When Ca2MgAg4Ga3 in P-4m2 is calculated with r2SCAN+rVV10, the volume is 20.8 Å³ per atom.
When trigonal Ga2Al2NP3 in P3m1 (+3% axial strain in the [0001] direction) is calculated with DFT-r2SCAN, the calculated band gap is 0.33 eV.
We ran DFT-PBEsol on tetragonal SrVO2H in P4/mmm and found that its formation energy is -2.09 eV per atom.
We ran DFT-PBEsol on tetragonal CsKOsO4 in I-4 (fixed CsRbOsO4 cell) and found that its calculated band gap is 1.23 eV.
When tetragonal Sn8GePb7 in P-4 is calculated with AM05, the density of states within about 0.4 eV of the Fermi level is 0.192 states/eV per atom.
We ran PET-OMat-S (machine-learned potential) on TiRuO3 in R3c (remark: without LO-TO splitting) and found that its highest zone-center phonon is 621 cm⁻¹.
We ran PET-OMat-S (machine-learned potential) on tetragonal CaFeCoC2 in I-4m2 (remark: without LO-TO splitting) and found that its highest zone-center phonon is 591 cm⁻¹.
We ran N12-SX on C4H5I3O3 in P-1 (at 6 GPa) and found that its calculated smallest direct gap is 2.581 eV.
We ran MACE-MPA-0 (machine-learned potential) on rhombohedral Ca2OsBiO6 in R-3 and found that its lowest optical phonon at the zone centre (negative if imaginary) is 103.0 cm⁻¹.
When monoclinic Zr3Pd2Si4 in C2/m is calculated with PET-OMat-S (machine-learned potential), the volume is 16.9 Å³ per atom.
When hexagonal Hf2InP in P63/mmc (+1.5% equibiaxial strain in (0001)) is calculated with DFT-HSE06, the calculated band gap is 0.00 eV.
When PtSbS (ullmannite-type cubic, P213) at ambient pressure is measured, a = 6.174 Å (300 K, powder X-ray diffraction). When cubic PtSbS in P213 (6 GPa) is calculated with DFT-r2SCAN, the lattice constant a is 6.143 Å, the density is 9.995 g/cm³, the mean distance to the nearest neighbour is 2.513 Å, the shortest distance from Sb to its first shell of neighbours is 2.511 Å, the longest distance from Sb to its first shell of neighbours is 2.610 Å and the change in volume is -4.691 %.
When tetragonal YCuSi in P4/nmm (6 GPa) is calculated with TM, the density of states within about 0.2 eV of the Fermi level is 0.391 states/eV per atom.
When monoclinic BaSr2Ca3O6 in C2 is calculated with DFT-HSE06, the calculated smallest direct gap is 4.056 eV and the hole mass (harmonic mean over directions) is 2.454 m_e.
When monoclinic Mn2CoS2O4 in Cm is calculated with r2SCAN+rVV10, the volume is 12.9 Å³ per atom.
We ran r2SCANh on GeSb4Se7 in P-3m1 (remark: doubtful) and found that its calculated smallest direct gap is 0.508 eV.